Simulation summary

Within PBEsol0, SnSb$_2$O$_6$ (R3, No. 146) (R3-ordered, unlike-pair fraction 45%) is found to have a calculated band gap of 2.71 eV.
CaAl$_2$ZrO$_6$ (P4/mmm, No. 123) was studied in revPBE, where its calculated band gap equals 1.84 eV.
ordered In$_{0.5}$Al$_{0.5}$Sb (P$\bar{4}$m2, No. 115) was studied in r2SCAN meta-GGA, where its calculated band gap equals 0.93 eV.
1T-tin disulfide (ε$_{biax}$ = -2.4% in the (0001) plane) was studied in r2SCAN+D3(BJ), where its calculated band gap equals 1.79 eV. When unstrained SnS2 (hexagonal, P-3m1) is measured, the band gap is 2.3 eV.
ZrS2 (P-3m1) was studied in HSE06 hybrid DFT, where its calculated band gap equals 1.42 eV. As measured, it has a band gap of 1.68 eV (1T octahedral layered).
half-Heusler titanium cobalt antimonide (ε$_{biax}$ = -2.4% in the (111) plane) was studied in GW (G0W0 from PBE), where its calculated band gap equals 1.36 eV.
InGaSeTe (P$\bar{6}$m2, No. 187) (under 4 GPa pressure) was studied in optB88-vdW, where its calculated band gap equals 0.00 eV.
Within DFT (PBEsol), natroxalate (NaCO2) is found to have a calculated band gap of 3.31 eV.
Within DFT-LDA, ordered Sn$_{0.5}$Ge$_{0.5}$Se (Pmn2$_1$, No. 31) is found to have a calculated band gap of 0.31 eV.
NbSeTe (P3m1, No. 156) (ε$_{biax}$ = +0.75% in the (0001) plane) was studied in PBE+D3(BJ), where its calculated band gap equals 0.00 eV.
Ta$_2$Mo$_2$SSe$_7$ (P3m1, No. 156) was studied in DFT-LDA, where its calculated band gap equals 0.00 eV.
Al$_3$PAs$_2$ (P3m1, No. 156) was studied in HSE06 hybrid DFT, where its calculated band gap equals 2.15 eV.
Within HSE06@PBE, pyrite-type ZnSe2 (Pa-3) is found to have a calculated band gap of 1.63 eV.
Within PBE0, tetragonal strontium stannate is found to have a calculated band gap of 4.17 eV. In experiments on SrSnO3 (Pnma), the band gap is 4.0 eV (approximate value).
Within GW (G0W0 from PBE), cubic LaAlO3 (Pm-3m) (+2% uniaxial strain along [110]) is found to have a calculated band gap of 4.46 eV. As measured, unstrained LaAlO3 (perovskite) has a band gap of 5.6 eV (d-state bandgap).
Within DFT-LDA, Ta$_2$VC$_3$ (I4/mmm, No. 139) (ε$_{biax}$ = +0.75% in the (001) plane) is found to have a calculated band gap of 0.00 eV.
Within PW91, Rb$_2$AuGaCl$_6$ (Fm$\bar{3}$m, No. 225) is found to have a calculated band gap of 0.00 eV.
Cs$_2$CuF$_6$ (Fm$\bar{3}$m, No. 225) (-2% [111] uniaxial strain) was studied in DFT (PBE), where its calculated band gap equals 0.00 eV.
Within revPBE+D3(BJ), TlBi (Pm$\bar{3}$m, No. 221) (under 0.5 GPa pressure) is found to have a calculated band gap of 0.00 eV.
InSb (indium antimonide) (uniaxial [001] strain of +1%, laterally clamped) was studied in HSE06+D3(BJ), where its calculated band gap equals 0.00 eV. Experimentally, unstrained InSb (sphalerite, F-43m) has a band gap of 0.18 eV (at Γ).
Within optB88-vdW, ZnPbO2 (P4mm) (+2% uniaxial strain along [100], other dimensions held) is found to have a calculated band gap of 1.61 eV.
Within rSCAN, ordered In$_{0.5}$Al$_{0.5}$P (P$\bar{4}$m2, No. 115) is found to have a calculated band gap of 1.91 eV. Experiment gives In0.5Al0.5P (zincblende random alloy, F-43m) a smallest direct gap of 2.6 eV (film, low-temperature optical absorption).
Within DFT-LDA, Na$_2$TiO$_3$ (C2/c, No. 15) (+0.5% [001] uniaxial strain) is found to have a calculated band gap of 3.34 eV.
Within r2SCAN+rVV10, Ti$_3$Mo$_5$N$_8$ (Pmm2, No. 25) (-1.5% [001] uniaxial strain) is found to have a calculated band gap of 0.00 eV.
Within HSE06@PBE, anti-K2NiF4-type Ca$_4$Sb$_2$O (ε$_{biax}$ = +1.6% in the (001) plane) is found to have a calculated band gap of 1.61 eV.
Ge3Si (P2/m) was studied in HSEsol, where its calculated band gap equals 0.43 eV.
Tl2SnCl6 (Fm-3m) (at 1 GPa) was studied in HSE06 hybrid DFT (remark: doubtful: the step to a band edge, which was taken from another method's bands, may not hold here), where its calculated band gap equals 3.48 eV.
Within GW (G0W0 from PBE), rock-salt strontium sulfide is found to have a calculated band gap of 3.95 eV. In experiments on it, the band gap is 4.1 eV (298 K).
ordered Hf$_{0.5}$Zr$_{0.5}$O$_2$ (P2$_1$/c, No. 14) was studied in HSE06@PBE, where its calculated band gap equals 5.76 eV.
Within DFT (PBEsol), LaFeO$_3$ (lanthanum ferrite) (P3m1, No. 156) (using the LaScO$_3$ cell parameters) (remark: doubtful) is found to have a calculated band gap of 0.62 eV.
Within PBE0, ZnS (zinc sulfide) (P6$_3$/mmc, No. 194) is found to have a calculated band gap of 2.12 eV. Measurements on ZnS (phase not stated) find a band gap of 3.6 eV (bulk).
Within SCC-DFTB (tight binding), Si (silicon) (Cmcm, No. 63) is found to have a calculated band gap of 0.00 eV. Measurements on Si (phase not stated) find a band gap of 1.17 eV (indirect, X valley).